LuFe2O4 (R-3m): theory against experiment

Band gap
- calculated, HSE: 1.33 eV
- calculated, vdW-DF3-opt2: 0.00 eV
- calculated, vdW-DF-cx: 0.00 eV
- calculated, LAK: 0.44 eV
- calculated, r²SCAN: 0.00 eV
- calculated, r2SCAN0: 2.17 eV
- calculated, optB88-vdW: 0.00 eV
- calculated, GGA-PBE: 0.00 eV
- calculated, rVV10: 0.00 eV
- calculated, rev-vdW-DF2: 0.00 eV
- calculated, PBE+U: 1.40 eV
- calculated, BLYP: 0.00 eV
- calculated, DFT-LDA: 0.00 eV
- calculated, GGA-PBEsol: 0.00 eV
- experiment: 0.5 eV (optical gap, roughly, the onset of charge transfer from Fe²⁺ to Fe³⁺, at an unstated temperature, from optical transmittance, on a single crystal)

Volume
- calculated, HSE: 12.14 Å³/atom
- calculated, LAK: 12.44 Å³/atom
- calculated, r²SCAN: 12.04 Å³/atom
- calculated, GGA-PBEsol: 11.76 Å³/atom
- calculated, PBE+U: 12.74 Å³/atom
- calculated, MS2: 11.99 Å³/atom
- calculated, GGA-PBE: 12.28 Å³/atom
- calculated, r2SCANh: 12.03 Å³/atom
- calculated, PBE0: 12.13 Å³/atom
- calculated, BLYP: 12.68 Å³/atom
- calculated, AM05: 11.84 Å³/atom
- calculated, CHGNet 0.3.0 (machine-learned potential): 12.52 Å³/atom
- calculated, DFT-LDA: 11.31 Å³/atom
- calculated, r2SCAN+U: 12.3 Å³/atom
- experiment: 12.34 Å³/atom (diffraction)

Lattice constant a
- calculated, revPBE: 3.454 Å
- calculated, LAK: 3.455 Å
- calculated, DFT-LDA: 3.346 Å
- calculated, r²SCAN: 3.419 Å
- calculated, vdW-DF2: 3.474 Å
- calculated, GGA-PBEsol: 3.386 Å
- calculated, optB86b-vdW: 3.408 Å
- calculated, GGA-PBE: 3.429 Å
- calculated, r2SCAN+rVV10: 3.411 Å
- calculated, vdW-DF-cx: 3.398 Å
- calculated, AM05: 3.392 Å
- calculated, BEEF-vdW: 3.45 Å
- calculated, r2SCAN+D4: 3.411 Å
- calculated, rev-vdW-DF2: 3.409 Å
- experiment: 3.441 Å (polycrystal, laboratory XRD)
- experiment: 3.433 Å ((1,1)-type)
- experiment: 3.44 Å (rhombohedral layered, 300 K, hexagonal setting, diffraction)
- experiment: 3.441 Å (diffraction)

Net moment
- calculated, r²SCAN: 0 μB/atom
- calculated, rev-vdW-DF2: 1.287 μB/atom
- calculated, r2SCAN+U+rVV10: 0 μB/atom
- calculated, GGA-PBEsol: 1.286 μB/atom
- calculated, SOGGA11: 1.286 μB/atom
- calculated, r2SCAN+U: 0 μB/atom
- experiment: 0.414 μB/atom (a saturated moment, from the magnetisation)

Lattice constant c
- calculated, DFT-LDA: 24.49 Å
- calculated, GGA-PBEsol: 24.69 Å
- calculated, AM05: 24.95 Å
- calculated, r2SCAN+rVV10: 24.84 Å
- calculated, optB88-vdW: 25.25 Å
- calculated, revPBE: 25.54 Å
- calculated, BEEF-vdW: 25.54 Å
- calculated, vdW-DF3-opt2: 25.11 Å
- calculated, vdW-DF-cx: 24.98 Å
- calculated, LAK: 25.27 Å
- calculated, RPBE: 25.62 Å
- calculated, r²SCAN: 24.92 Å
- calculated, vdW-DF2: 26.05 Å
- calculated, GGA-PBE: 25.32 Å
- experiment: 25.227 Å (rhombohedral layered LuFe2O4, ceramic, hexagonal setting, X-ray diffraction)
- experiment: 25.28 Å (diffraction)